Computed values

ordered HgSe0.75S0.25 (Amm2), -3% strain applied along the [010] axis by DFT (PBEsol) => energy relative to the unstrained structure 3.038 meV per atom, uniaxial stress (+ tensile, − compressive) -1.062 GPa
Ga2 Pt1 Ru1 Ti2 (P-6m2) by r2SCAN+SOC => ΔE_f -0.71 eV/atom
Lu1 O6 Sb1 Sr2 (C2/m) by MS0 (remark: doubtful) => hole effective mass (harmonic mean over directions) 1.403 m_0
Au1 Ba4 Ga1 (P4/mmm) by SG4 => atomic volume 40.4 Å³/atom
ScOBr (scandium oxybromide) (C2/m) by HSE06+D3(BJ) => computed energy band gap 4.68 eV
C2 Si1 Zr1 (Cm) by DFT (PBEsol) => ΔE_f -0.07 eV/atom
ordered Ga0.2Al0.8P0.4As0.6 (Imm2) by r2SCAN50 => computed minimum direct band gap 4.359 eV
Ga1 Hg1 Ir1 Rh1 (F-43m) by MN12-L => density of states within about 0.2 eV of the Fermi energy 0.341 states/eV per atom, average Fermi velocity 6.580 10⁵ m/s
Cl (chlorine) (P21/c) by HSE06+D3 (remark: doubtful: it relaxed to a cell whose proportions differ from the given one's by over 8%) => atomic volume 32.7 Å³/atom [observed: Cl (Cmce): volume 27.53 Å³/atom (22 K, diffraction)]
Al2 Co3 Mo3 (R32) by PET-OMat-S (machine-learned potential) => shear modulus (VRH average) 46.69 GPa, Hill-averaged Young's modulus 129.6 GPa, elastic modulus C11 257.1 GPa, elastic modulus C12 177.7 GPa, elastic modulus C13 148.3 GPa, elastic modulus C33 267.1 GPa
Ag2 Cd1 Ge1 S2 Te2 (C2) by MS2 (remark: doubtful: it includes the strain energy of another functional's geometry) => ΔE_f -0.20 eV/atom
ordered CaLaAgSe0.5S2.5 (Cm) by SevenNet-0 (machine-learned potential) => ΔE_f -1.57 eV/atom